- Al₂TiO₅ (dialuminium titanium pentaoxide) in Pnnm, at p = 10 GPa: DFT (r2SCAN) (remark: doubtful) harmonic mean of the directional hole effective masses 3.326 m0
- Ru₃Ni₃Ge₂Si₂ in Cm, +0.5% biaxial strain parallel to (010): SevenNet-l3i5 (machine-learned potential) cell volume per atom 14 Å^3/atom
- HfFeSi in P4/nmm: DFT (r2SCAN) electronic density of states near the Fermi level (within about 0.2 eV) 0.516 states/eV per atom, shear modulus (VRH average) 90.66 GPa, VRH Young's modulus 228.5 GPa, c11 263.6 GPa, c12 81.19 GPa, c13 117.9 GPa
- C₁₁H₁₅AgCl₂N₂O₂ in P1: TASK calculated band-gap energy 1.0 eV
- Sr₂AsF in R3̄m: HISS (remark: doubtful: the cell is unstable against strain in DFT) c11 56.86 GPa, c12 38.03 GPa, c13 19.65 GPa, c33 31.34 GPa, c44 15.48 GPa
- MgTe (magnesium telluride) in R3m: r2SCAN+D4 calculated band-gap energy 3.2 eV; vs measured: MgTe (F-43m): band gap = 3.6 eV
- Sn3Zn4SeTe6 in C2/m: vdW-DF-cx electronic density of states near the Fermi level (within about 0.4 eV) 0.218 states/eV per atom
- BaVH6 in R-3: PBEsol+DMFT largest screened d-shell local moment in the paramagnetic phase 1.143 μB, largest unscreened (instantaneous) d-shell local moment 1.666 μB
- InAl₅As₅Sb in Cm: AM05 (remark: doubtful: it includes the strain energy of another functional's geometry) formation energy -0.3 eV atom⁻¹
- PuRu₂Si₂ in Fmmm, +3.6% biaxial strain parallel to (001): optB86b-vdW (remark: not the ground state) electronic density of states near the Fermi level (within about 0.4 eV) 1.660 states/eV per atom, maximum local spin moment 4.908 μB
- Hf₄Nb₄Mo in I4/mmm, at the lattice parameters of Ta₄Nb₄Mo: DFT (r2SCAN) electronic density of states near the Fermi level (within about 0.2 eV) 1.317 states/eV per atom
- Nb₄Ti₄Ru₄Al₃Ga in P4̄3m: DFT (r2SCAN) cell volume per atom 16 Å^3/atom